Simulation summary

Formula & Space group & System & Method & Remark & V/N [Å^3/atom] & observed \\
\hline
BaPbSn$_2$O$_6$ (barium lead tin oxide) & Amm2 & - & r2SCAN meta-GGA & - & 14.0 & - \\
TiSi3NbC5 & P3m1 & - & GAM & - & 11.6 & - \\
SrZrSb (strontium zirconium antimonide) & I4/mmm & +3.6% isotropic strain within the (001) plane & TM & - & 30.2 & - \\
In4Ga2AlAs7 & C2 & - & r2SCAN meta-GGA & - & 25.9 & - \\
B2 caesium bromide & - & - & DFT (PBEsol) & - & 38.3 & - \\
Lu$_3$InC (lutetium indium carbide) & Pm$\bar{3}$m & - & WC & - & 21.0 & - \\
MgPb$_2$Sn$_3$Te$_5$Se & Cm & - & DFT (PBEsol) & - & 30.4 & - \\
CuO & Cmce & - & r2SCAN meta-GGA & - & 10.3 & CuO (C2/c): volume 10.11 Å³/atom (diffraction) \\
YSc$_3$In$_2$N$_6$ (yttrium scandium indium nitride) & Amm2 & -2.4% isotropic strain within the (001) plane & DFT (PBEsol) & - & 11.9 & - \\
Ru-Rh-Pt compound Ru$_3$RhPt$_2$ & P3m1 & - & DFT (PBEsol) & - & 14.0 & - \\
La-Ru-Co-In compound La$_2$Ru$_3$CoIn$_4$ & P$\bar{4}$m2 & - & r2SCAN meta-GGA & - & 22.0 & - \\
C$_4$H$_9$NO$_4$S & Pc & - & r2SCAN+D3(BJ) & - & 9.3 & volume 9.66 Å³/atom (133 K, diffraction) \\
Ra$_2$Sr$_2$SiGe & P$\bar{4}$m2 & - & HSE12s & - & 42.5 & - \\
B2 cobalt monosilicide & - & -1.5% isotropic strain within the (001) plane & r2SCAN+rVV10 & - & 10.3 & - \\
TaTiAl10 & R-3 & -1% biaxial strain in the (11-20) plane & EAM (force field) & - & 16.9 & - \\
La$_2$BiTe (lanthanum bismuth telluride) & Cmme & - & DFT (PBEsol) & - & 34.0 & - \\
Ag$_2$GeSTe$_2$ & Cmc2$_1$ & - & LAK & - & 30.1 & - \\
Mg2Zn3S2Se3 & Imm2 & -1% biaxial strain in the (010) plane & HSE06 hybrid DFT & - & 22.7 & - \\
Ti-Ni-Al compound TiNi$_2$Al & P4/mmm & - & r2SCAN meta-GGA & - & 12.7 & - \\
La$_2$SeO$_5$ & Aem2 & - & HSE06+D3(BJ) & - & 16.1 & - \\
Ca$_2$Ni$_6$SnC (calcium nickel tin carbide) & R$\bar{3}$m & -2.4% isotropic strain within the (0001) plane & r2SCAN meta-GGA & - & 14.6 & - \\
PdF2 & Fm-3m & - & DFT-LDA & - & 11.6 & PdF2 (P42/mnm): volume 13.87 Å³/atom (diffraction) \\
Ti$_5$C$_4$O & R$\bar{3}$m & - & HISS & - & 9.9 & - \\
MgSc2SnO6 & P-6m2 & - & SG4 & - & 11.9 & - \\
Cu-Ag-Sn compound Cu$_2$AgSn$_6$ & C2/m & - & DFT (PBEsol) & - & 21.9 & - \\
CaFeOTe & P2$_1$/m & -1% isotropic strain within the (001) plane & DFT (PBEsol) & - & 19.1 & - \\
C$_{13}$H$_{16}$Ru & P$\bar{1}$ & pressure: 6 GPa & HSE06+D3(BJ) & doubtful: the cell isn't fully relaxed & 6.7 & C13H16Ru (P-1) at ambient pressure: volume 8.54 Å³/atom (100 K, diffraction) \\
TaSi$_3$C$_4$ & Amm2 & pressure: 12 GPa & SevenNet-0 (machine-learned potential) & - & 10.7 & - \\
BaSbO$_3$ & C2/m & +0.75% uniaxial strain parallel to [001] & r2SCAN meta-GGA & - & 15.3 & - \\
Y$_4$P$_3$Bi & Pm$\bar{3}$m & - & SOGGA & - & 23.9 & - \\
LiScPb$_2$O$_6$ (lithium scandium lead oxide) & P$\bar{3}$1m & - & MACE-MPA-0 (machine-learned potential) & - & 13.1 & - \\
Pd$_6$Si (palladium silicide) & P4/mmm & pressure: 4 GPa & r2SCAN+SOC & - & 14.8 & - \\